Computed values

## SnGeSi8C10 [Pm]
GFN1-xTB (tight binding) results
volume: 12 Å³ per atom

## zinc-blende Si₀.₅Ge₀.₅ [F-43m], (110) slab, film thickness: 6.0 Å, termination: H
GGA-PBE results
surface energy relative to the bulk and H2 molecules: 0.209 J/m²

## Ni₈TiGeSi₆ [R3]
AM05 results
volume: 12 Å³ per atom

## PdPtTe₂ [R3m], (11-20) slab, 4.0 Å thick layer
GGA-PBE results
ionization energy: 5.2 eV

## güggenite (MgCu₂O₃), (100) slab, 4.0 Å thick layer
MACE-MPA-0 (machine-learned potential) results
surface energy: 0.8 J/m²

## ordered GeS₀.₅Te₀.₅ [Cm], (010) slab, 9.9 Å thick layer
GGA-PBEsol results
surface energy: 0.4 J/m²

## Fe2SeTe [P4/nmm], sheet, 1 layer
PBE+D3(BJ) results
magnetic moment: 0.9 μB per atom

## ordered Ge₀.₅Si₀.₅O₂ [P-42₁m], neutral O vacancy defect (next to 2 Ge and 1 Si), pure-element reservoirs, 24-atom supercell
MACE-MPA-0+D3(BJ) (machine-learned potential) results
formation energy: 5.2 eV

## Co [Fm-3m]
GGA-PBE results
volume: 11 Å³ per atom
experimental value: volume = 11.13 Å³/atom (291 K, diffraction)

## ordered Mg₀.₅Zn₀.₅Ga₁.₅Al₀.₅O₄ [R3m]
SevenNet-l3i5+D3(BJ) (machine-learned potential) results
formation energy: -2.2 eV per atom

## RbPb₂AsBr₂ [P-6m2]
r2SCAN+rVV10 results
electron effective mass: 0.17 electron masses

## ordered Ga₀.₈Al₀.₂As₀.₂P₀.₂Sb₀.₆ [P1]
PBE+D3 results
remark: doubtful: it includes the strain energy of another functional's geometry
energy of mixing from Ga4AlAs2Sb3 and Ga4AlP2Sb3 in the Cm structure: -0.515 meV/atom